Computed values

compound; space group; system; functional; remark; volume [Å³ per atom]; experimental value
In7Te; Fm-3m; +1.5% uniaxial strain along [110]; MACE-MPA-0 (machine-learned potential); -; 28.4; -
Al2Cu3Ni2Nb; P3m1; -; PET-OMat-S (machine-learned potential); -; 13.6; -
ordered Ba0.25Sr0.75O; Cmmm; -; mBEEF; -; 18.5; -
Ca2SrBaSe8; P422; -; SevenNet-l3i5 (machine-learned potential); -; 27.4; -
WC-type ZrTe; -; -; HSE06; -; 23.7; volume 23.68 Å³/atom (diffraction)
Ga6S2OSe6; Imm2; -; SevenNet-0 (machine-learned potential); -; 24.5; -
Gd2S3-type Y2O3; Pnma; -; HSE06; -; 12.7; Y2O3 (Ia-3): volume 14.87 Å³/atom (diffraction)
AgLaSrS2Se; Cmcm; -; PBEsol; -; 25.3; -
Ti2CoPt2Si4; P-3m1; -; r2SCAN+rVV10; -; 15.5; -
AuCs3Ge4; Pmmn; -; MACE-MPA-0+D3(BJ) (machine-learned potential); -; 35.9; volume 35.69 Å³/atom (diffraction)
Pd2Ir; I4/mmm; -; PBEsol; -; 14.4; -
NiCd6; R-3; -; HSE12s; -; 19.5; -
GaRe2C; P6_3/mmc; -; r2SCAN; -; 12.5; -
Cd3Ag3Mg2; P-6m2; -0.8% axial strain in the [1-100] direction; r2SCAN; -; 18.9; -
RuY; Pm-3m; -; PBEsol; -; 18.9; -
CdSr2BaTe4; P2/m; -; r2SCAN; -; 37.3; -
Pt2GeSn; Pmmn; -; PET-OMat-S (machine-learned potential); -; 19.2; -
ZrTi5S8; Cmmm; -; PBEsol; -; 16.5; -
W2As2Se; R-3m; -; r2SCAN+D3(BJ); -; 17.7; -
Pd2PtCuCo2Si6; Pm; -; MACE-MPA-0 (machine-learned potential); doubtful: the cells may differ in a second way, such as a distortion that only some of them made, so their differences needn't come from the stated change; 14.4; -
PdPtCo2; P4/mmm; -1% axial strain in the [001] direction; r2SCAN; -; 13.2; -
SiMnSe4; C2/m; -0.5% (100) biaxial strain; r2SCAN+rVV10; -; 21.4; -
C8H8N2O2; C2/c; pressurized to 3 GPa; rVV10; -; 8.0; C8H8N2O2 (C2/c) at ambient pressure: volume 9.38 Å³/atom (133 K, diffraction)
C16H20S2; P-1; -; rVV10; doubtful: the cell isn't fully relaxed; 9.1; -
ordered Mg0.5Zn0.5Pd; Pm-3m; -; r2SCAN+SOC; -; 14.7; -
LiGeBiSe3; P3m1; -; PBEsol; -; 23.0; -
AgCa2LiCl6; R3; pressurized to 2 GPa; vdW-DF; -; 24.9; -
C8H20Cu2I2N4S4; P-1; -0.75% (010) biaxial strain; rVV10; -; 12.1; unstrained C8H20Cu2I2N4S4 (P-1): volume 12.75 Å³/atom (296 K, diffraction)
MoNiMn2O6; R3; pressurized to 6 GPa; PBEsol; doubtful; 9.3; -
Ni8Co4Fe; C2/m; pressurized to 6 GPa; MEAM (force field); -; 10.8; -
GaV2C; R-3m; -; PET-MAD-S 1.6 (machine-learned potential); -; 11.9; -
Zn3Co2Fe3; R3m; pressurized to 3 GPa; PBEsol; -; 11.2; -